{"compound": "rhombohedral Ta₃WC₄", "space_group": "R3̄m", "system": "-1% uniaxial strain along [0001]", "method": "PET-MAD-S 1.6 (machine-learned potential)", "volume [Å³/atom]": 10.9}
{"compound": "rhombohedral CoCuSi₄", "space_group": "R3̄m", "method": "AM05", "density of states within about 0.2 eV of the Fermi level [states/eV per atom]": 0.274}
{"compound": "hexagonal ordered W₀.₄Mo₀.₆N", "space_group": "P6̄m2", "system": "+2.4% uniaxial strain along [0001]", "method": "r2SCAN+rVV10", "remark": "doubtful: it includes the strain energy of another functional's geometry", "energy relative to the unstrained cell [meV/atom]": 15.20}
{"compound": "trigonal Ga₂NP", "space_group": "P3m1", "method": "MACE-MPA-0 (machine-learned potential)", "remark": "without LO-TO splitting", "highest zone-center phonon [cm-1]": 383}
{"compound": "rhombohedral Ge₂SiC", "space_group": "R3m", "method": "MACE-MPA-0 (machine-learned potential)", "formation energy [eV/atom]": 0.36}
{"compound": "cubic ZnTiAg₂", "space_group": "Fm3̄m", "system": "on the lattice of ZnTiPt2", "method": "DFT (r2SCAN)", "mean distance to the nearest neighbour [Å]": 2.688, "mean distance from the Ag site to its 8 nearest neighbours [Å]": 2.688}
{"compound": "tetrataenite (NiFe)", "method": "MS2", "remark": "doubtful: it includes the strain energy of another functional's geometry", "formation energy [eV/atom]": -0.06}
{"compound": "Ba2ZrTiO6", "space_group": "Fm-3m", "system": "+4.5% biaxial strain in the (001) plane", "method": "PET-OMAD-S+D3(BJ) (machine-learned potential)", "volume [Å³/atom]": 14.2}
{"compound": "TiCu", "space_group": "P-6m2", "method": "DFT-PBE", "formation energy [eV/atom]": 0.11, "lab value": "TiCu (P4/nmm): formation enthalpy = -19.2 kJ/mol (powder, high-temperature calorimetry)"}
{"compound": "trigonal TiSiC₂", "space_group": "P3m1", "method": "MACE-MPA-0 (machine-learned potential)", "remark": "without LO-TO splitting", "highest zone-center phonon [cm-1]": 717}
{"compound": "Sn2Ge5Si", "space_group": "P3m1", "system": "+0.75% uniaxial strain along [0001]", "method": "DFT-PBEsol", "volume [Å³/atom]": 25.4}
{"compound": "monoclinic HfWV₂Si₄", "space_group": "Pm", "method": "DFT-PBE", "mean distance from the V site to its 7 nearest neighbours [Å]": 2.576}
{"compound": "laffittite (AgHgAsS₃)", "method": "DFT-PBE", "volume [Å³/atom]": 23.6, "lab value": "volume = 21.86 Å³/atom (diffraction)"}
{"compound": "LuRu3C", "space_group": "Pm-3m", "system": "-2.4% biaxial strain in the (110) plane", "method": "SevenNet-0 (machine-learned potential)", "energy relative to the unstrained cell [meV/atom]": 13.54, "mean in-plane stress, positive in tension [GPa]": -6.660}
{"compound": "orthorhombic AgAl", "space_group": "Pmmn", "system": "+2.4% biaxial strain in the (010) plane", "method": "DFT-PBE", "lattice constant a [Å]": 3.174, "lattice constant b [Å]": 3.798, "lattice constant c [Å]": 5.662, "density [g/cm³]": 6.561, "mean distance to the nearest neighbour [Å]": 2.772, "shortest distance from Ag to its first shell of neighbours [Å]": 2.772}
{"compound": "monoclinic Lu₃Sb₃V₂O₁₄", "space_group": "C2", "method": "PBE+U", "magnetic moment [μB/atom]": 0.00}